formula; space group; lab value; functional; volume [Å³/atom]
alpha-AlO2H; -; volume = 7.38 Å³/atom (diffraction); r²SCAN; 7.4
NiI2O6; Pa-3; -; r²SCAN+U; 15.7
RuB; Pmma; -; r²SCAN; 10.2
Ni4Ta3CsSb2; P4/nmm; -; r²SCAN+rVV10; 22.5
RuZrTe; F-43m; -; r²SCAN+rVV10; 20.6
Ta3Co2Ga2; I4/mmm; -; r²SCAN; 15.1
Nb7GaNa26O32; P1; -; r²SCAN; 12.1
Cd12Hg2Au6Pd5Rh2; Cmmm; -; r²SCAN; 18.0
BaSc8Sn2Te8; Cmcm; -; r²SCAN; 28.1
Sn2Cu3Ir2Hf4ScGe3; C2; -; r²SCAN; 18.9
Pb31Se32S; C2/m; -; HSEsol; 28.2
ThGa2Si2; P63/mmc; -; r²SCAN; 22.3
Mg7Cu2O9; I4/mmm; -; r²SCAN+U; 9.4
ZrTiRh; Amm2; -; r²SCAN; 17.6
AlSiTe3; P-31m; -; r²SCAN+rVV10; 29.3
Zr2Y17N21; Pmmm; -; r²SCAN; 14.6
Ru2TaO6; P42/mnm; -; r²SCAN; 11.0
YHf2ZrN4; R-3m; -; PBEsol; 12.1
GaSnSbSiS6; P-1; -; optB86b-vdW; 24.9
Ta2HfPtBa3RbCsO13; Cmcm; -; r²SCAN+rVV10; 14.8
AlZn24Cd7PTe31; Cm; -; HSEsol; 28.9
Nb7SeS; C2/m; -; r²SCAN; 18.3
GaPtLi2; F-43m; volume = 13.97 Å³/atom (diffraction); r²SCAN; 13.6
Ti3Al5La7O24; R3; -; HSE06; 11.4
InNi2Y2; Cmmm; -; PBEsol; 19.7
CuMg23Mo7ReN32; P1; -; r²SCANh; 12.7
Au2BeO4; I41/amd; -; r²SCAN+rVV10; 11.9
Na2Pd2N; P4/mmm; -; r²SCAN; 15.7
Pd5Sr; P6/mmm; volume = 18.66 Å³/atom (diffraction); r²SCAN; 18.6
AgPtO3; R-3; -; r²SCAN; 12.6
K5As4; P21; -; r²SCAN+rVV10; 34.6
Na9TlCl10; Cmmm; -; r²SCAN+rVV10; 23.2